Calculated properties

Ni₄AgCuSn₂ [Pm, no. 6] / PET-OMat-S (machine-learned potential) (remark: without LO-TO splitting) / highest zone-center phonon frequency: 230 cm⁻¹
3C-SiC [F4̄3m, no. 216] / PBEsol+D3(BJ) / volume: 10 Å³ per atom [experiment: volume 10.35 Å³/atom (diffraction)]
MnO2 [P42nm], -2% biaxial strain in the (001) plane / PBE (remark: doubtful) / energy relative to the unstrained cell: 9.434 meV/atom
MgGeO₃ [R32, no. 155] / PBE (remark: without LO-TO splitting) / highest zone-center phonon frequency: 684 cm⁻¹ [experiment: MgGeO3 (R-3): highest zone-centre phonon 719 cm⁻¹ (powder, 293 K, Raman spectroscopy)]
SnSi₅ [P3m1, no. 156], biaxially strained by -0.5% in the (0001) plane / PBE0 / calculated smallest direct gap: 1.737 eV
Ti₂PdNiSi₄ [Pm, no. 6] / rSCAN / calculated band gap: 0.0 eV
WMo₅ [P4/mmm, no. 123], uniaxial ε_[001] = -2.4%, ε⊥ = 0 / EAM (force field) / energy relative to the unstrained cell: 13.85 meV/atom / uniaxial stress, positive in tension: -11.81 GPa
IrCu₂Al [R3m, no. 160], under 2.5 GPa / PBEsol / volume: 13 Å³ per atom
ordered W₀.₈₇₅Mo₀.₁₂₅ [P4̄m2, no. 115], uniaxial [110] strain of +3% / PBEsol / volume: 16 Å³ per atom
ScInAl₂O₆ [P3̄m1, no. 164] / r2SCAN (remark: without LO-TO splitting) / highest zone-center phonon frequency: 795 cm⁻¹
ordered Sn₀.₂₅Si₀.₇₅O₂ [C2/m, no. 12], under 3 GPa / PBEsol / calculated smallest direct gap: 3.452 eV
PbCdTe2 [Cm] / rev-vdW-DF2 / formation energy: -0.2 eV per atom